DFT results

## Au8Cu3 (space group C2/m), neutral H interstitial, 33-atom cell
rev-vdW-DF2 results
DOS within ~0.4 eV of EF: 0.295 states/eV per atom

## LaPdGeN (space group P4/nmm), C substituting for N, 1 in 8
PBEsol results
DOS within ~0.4 eV of EF: 0.370 states/eV per atom

## monoclinic Cu2Ca2Si(010) slab (space group No. 15), thickness t = 11.0 Å
HSE06 results
DOS within ~0.2 eV of EF: 0.308 states/eV per atom

## tetragonal Co4WTi5(101) slab (space group No. 123), thickness t = 11.8 Å
r2SCAN results
mean nearest-neighbour (NN) spacing: 2.485 Å
film thickness t from the outermost nuclear positions: 11.20 Å
min. internuclear distance: 2.352 Å

## La6SeSO6 (space group R3)
optPBE-vdW results
calculated VBM–CBM gap: 0.24 eV

## B2 RuTi, Cu substitutional on Ti, with 25% copper
HSE06 results
DOS within ~0.4 eV of EF: 0.544 states/eV per atom

## LiAl5O8 (space group P4332), neutral Al-on-Li antisite, 56-atom cell
PBE0-1/3 results
calculated widest band gap in the vicinity of the Fermi level: 7.029 eV
calculated ε(lowest unoccupied) − ε(highest occupied): 0.000 eV

## double perovskite lanthanum cobalt manganite (space group No. 14)
r2SCAN results
total magnetic moment per atom: 0.60 Bohr magnetons per atom
experiment: saturation moment per atom 0.568 μB (powder, 5 K, vibrating-sample magnetometry at 5 T)

## monoclinic Ni3CoFe (space group No. 8)
MACE-MPA-0 (machine-learned potential) results
modulus of rigidity (Hill average): 96.13 GPa
modulus of elasticity (Hill average): 248.1 GPa
highest phonon frequency at q = 0 for the cell used in the calculation: 241.2 1/cm
ΔH_mix relative to Fe2Ni3 (C2/m) and Co2Ni3 (C2/m): -11.12 meV/atom
Hill-averaged Poisson ratio: 0.291
isotropic aggregate VP: 6.132 km/s

## hexagonal Zn8Mg12SrBa (space group No. 187)
BEEF-vdW results
formation enthalpy: -0.14 eV atom⁻¹

## thortveitite-type scandium pyrogermanate(110) slab (space group No. 12), thickness t = 10.3 Å
HSEsol results
calculated VBM–CBM gap: 5.87 eV

## tetragonal Zn3Mg2S4Se(100) slab (space group No. 119), thickness t = 7.8 Å
PET-MAD-S 1.6 (machine-learned potential) results
surface formation energy: 0.55 J/m2

## ScY2Mg, (110)-oriented film, thickness ≈ 7 Å, Al substituted for the outermost Mg
mBEEF results
DOS within ~0.2 eV of EF: 1.251 states/eV per atom

## trigonal Sn3Cu2Au (space group No. 164), neutral native Au interstitial, 36 atoms per supercell
N12 results
DOS within ~0.4 eV of EF: 0.319 states/eV per atom

## rhombohedral ZrHf3N3 (space group No. 160), B substitutional on N (site 3 of 3), sublattice concentration 1/12
r2SCAN results
length of lattice vector a: 3.226 Å
c-axis length: 31.66 Å
⟨dNN⟩ (dopant site, 6-fold coordination): 2.313 Å
volume change per atom: 1.384 %

## monoclinic Nb8Ta3(001) slab (space group No. 12), thickness t = 18.6 Å
r2SCAN results
DOS within ~0.2 eV of EF: 1.292 states/eV per atom

## tetragonal Sc2SbTe (space group No. 123), Se substitutional on Te, sublattice concentration 1/8
r2SCAN+SOC results
remark: doubtful: it includes the strain energy of another functional's geometry
energy of substitution: -0.97 eV

## tetragonal Mn2B (dimanganese boride) (space group No. 140), (100) facet, thickness t = 10.0 Å
r2SCAN results
DOS within ~0.2 eV of EF: 0.771 states/eV per atom
near-EF spin polarization: 3.92 %
highest spin magnetic moment among all atomic sites: 3.449 Bohr magnetons

## orthorhombic Sn2ScGe (space group No. 63)
PET-MAD-S 1.6 (machine-learned potential) results
modulus of rigidity (Hill average): 31.71 GPa
modulus of elasticity (Hill average): 80.99 GPa
highest phonon frequency at q = 0 for the cell used in the calculation: 211.8 1/cm
Hill-averaged Poisson ratio: 0.277
isotropic aggregate VP: 4.047 km/s
shear sound speed (polycrystalline): 2.248 km/s

## Hf4AlC2Te (space group P-6m2), neutral Al-on-Hf antisite (site 1 of 2), 32-atom cell, from the pure elements
revTPSS results
remark: doubtful: it includes the strain energy of another functional's geometry
defect formation energy: 2.58 eV

## cubic Pd4Ru4SbAs3 (space group No. 215)
r2SCAN+SOC results
formation enthalpy: -0.18 eV atom⁻¹

## monoclinic Al2Ga2PAs3 (space group No. 8), neutral Ga vacancy defect (site 3 of 3), pure-element reservoirs, 32-atom supercell
MS0 results
remark: doubtful: it includes the strain energy of another functional's geometry
defect formation energy: 4.10 eV

## tetragonal Al4InIr5 (space group No. 123), Cd substitutional on In, sublattice concentration 1/4
PET-MAD-S 1.6 (machine-learned potential) results
energy of substitution: 0.29 eV

## orthorhombic SrBa2Ge6 (space group No. 71)
r2SCAN+SOC results
DOS within ~0.4 eV of EF: 0.305 states/eV per atom